DFT results

ScIrO<sub>4</sub> (space group #13), double counting: following, bands: r2scan, kelvin: 600 | r2SCAN+DMFT at 600 K, paramagnetic | paramagnet's gap by DMFT 0.0 eV | instantaneous local moment by DMFT 1.584 μB
NiTi4S8 (space group C2/m) | PBEsol+DMFT at 600 K with a fixed double counting, paramagnetic | paramagnet's gap by DMFT 0.0 eV | mass enhancement by DMFT 1.46 | electronic heat capacity coefficient γ by DMFT, per formula unit 11.7 mJ/(mol K²) | largest instantaneous local moment along one axis by DMFT 1.49 μB | paramagnet's largest lasting local moment along one axis by DMFT 0.36 μB
Ti<sub>4</sub>CrC<sub>4</sub> (space group #87) | PBEsol+DMFT at 600 K with a fixed double counting, paramagnetic | paramagnet's gap by DMFT 0.0 eV | largest instantaneous local moment along one axis by DMFT 2.80 μB | paramagnet's largest lasting local moment along one axis by DMFT 2.19 μB
Mn<sub>2</sub>FeGa (space group #44) | r2SCAN+DMFT at 600 K with a fixed double counting, paramagnetic | paramagnet's gap by DMFT 0.0 eV | largest instantaneous local moment along one axis by DMFT 3.03 μB | paramagnet's largest lasting local moment along one axis by DMFT 2.58 μB
cubic perovskite BaMoO<sub>3</sub>, double counting: following, bands: pbesol, kelvin: 600 | PBEsol+DMFT at 600 K with no U on the anions, paramagnetic | paramagnet's gap by DMFT 0.0 eV | mass enhancement by DMFT 1.29 | electronic heat capacity coefficient γ by DMFT, per formula unit 5.8 mJ/(mol K²) | paramagnet's largest lasting local moment along one axis by DMFT 0.32 μB | largest instantaneous local moment along one axis by DMFT 1.72 μB
MnP-type NiSi, double counting: following, bands: pbesol, kelvin: 600 | PBEsol+DMFT at 600 K, paramagnetic | paramagnet's gap by DMFT 0.0 eV [observed: NiSi (Pnma): band gap = 0 eV (metallic, no gap)]
Mn<sub>2</sub>Fe<sub>5</sub>Al (space group #123), j: 0.85, double counting: fixed, bands: pbesol, kelvin: 600 | PBEsol+DMFT at 600 K with J = 0.85 eV and a fixed double counting, paramagnetic | paramagnet's gap by DMFT 0.0 eV | paramagnet's largest lasting local moment along one axis by DMFT 3.03 μB | largest instantaneous local moment along one axis by DMFT 3.31 μB
Heusler Co2FeGe (space group Fm-3m) | r2SCAN+DMFT at 600 K with a fixed double counting, paramagnetic | paramagnet's gap by DMFT 0.0 eV | largest instantaneous local moment along one axis by DMFT 2.76 μB | paramagnet's largest lasting local moment along one axis by DMFT 2.56 μB
LaFe<sub>9</sub>Si<sub>4</sub> (space group #140) | r2SCAN+DMFT at 600 K with a fixed double counting, paramagnetic | paramagnet's gap by DMFT 0.0 eV | largest instantaneous local moment along one axis by DMFT 2.01 μB | paramagnet's largest lasting local moment along one axis by DMFT 1.00 μB
HfIrZn (space group #63) | r2SCAN+DMFT at 600 K with a fixed double counting, paramagnetic | paramagnet's gap by DMFT 0.0 eV | mass enhancement by DMFT 1.01 | electronic heat capacity coefficient γ by DMFT, per formula unit 2.5 mJ/(mol K²) | instantaneous local moment by DMFT 1.236 μB | lasting local moment by DMFT 0.04 μB
kagome Fe<sub>3</sub>Sn<sub>2</sub> (space group #166), u: 6.6, j: 1.0, double counting: fixed, bands: r2scan, kelvin: 600 | r2SCAN+DMFT at 600 K with U = 6.6 eV, J = 1 eV and a fixed double counting, paramagnetic | paramagnet's gap by DMFT 0.0 eV | paramagnet's largest lasting local moment along one axis by DMFT 1.92 μB | largest instantaneous local moment along one axis by DMFT 2.424 μB
Y<sub>2</sub>FeCo<sub>2</sub> (space group #64), double counting: fixed, bands: r2scan, kelvin: 600 | r2SCAN+DMFT at 600 K with a fixed double counting, paramagnetic | paramagnet's gap by DMFT 0.0 eV | paramagnet's largest lasting local moment along one axis by DMFT 1.39 μB | largest instantaneous local moment along one axis by DMFT 2.15 μB
orthorhombic BiMnO<sub>3</sub>, double counting: fixed, bands: pbesol, kelvin: 600 | PBEsol+DMFT at 600 K with a fixed double counting, paramagnetic | paramagnet's gap by DMFT 0.0 eV | paramagnet's largest lasting local moment along one axis by DMFT 3.83 μB | largest instantaneous local moment along one axis by DMFT 3.984 μB [observed: BiMnO3 (monoclinic distorted perovskite, C2/c): band gap = 0.9 eV (powder, soft X-ray emission and absorption)]
Y<sub>2</sub>OsGa<sub>3</sub> (space group #194) | r2SCAN+DMFT at 600 K with a fixed double counting, paramagnetic | paramagnet's gap by DMFT 0.0 eV | mass enhancement by DMFT 1.03 | electronic heat capacity coefficient γ by DMFT, per formula unit 4.9 mJ/(mol K²) | largest instantaneous local moment along one axis by DMFT 1.52 μB | paramagnet's largest lasting local moment along one axis by DMFT 0.08 μB
Ca<sub>2</sub>Pt<sub>2</sub>Ge (space group #15) | r2SCAN+DMFT at 600 K with a fixed double counting, paramagnetic | paramagnet's gap by DMFT 0.0 eV | mass enhancement by DMFT 1.01 | electronic heat capacity coefficient γ by DMFT, per formula unit 4.8 mJ/(mol K²) | largest instantaneous local moment along one axis by DMFT 0.77 μB | paramagnet's largest lasting local moment along one axis by DMFT 0.00 μB
Ti<sub>4</sub>Ir<sub>3</sub> (space group #139), double counting: fixed, bands: pbesol, kelvin: 600 | PBEsol+DMFT at 600 K with a fixed double counting, paramagnetic | paramagnet's gap by DMFT 0.0 eV | mass enhancement by DMFT 1.12 | electronic heat capacity coefficient γ by DMFT, per formula unit 24.8 mJ/(mol K²) | paramagnet's largest lasting local moment along one axis by DMFT 0.15 μB | largest instantaneous local moment along one axis by DMFT 1.61 μB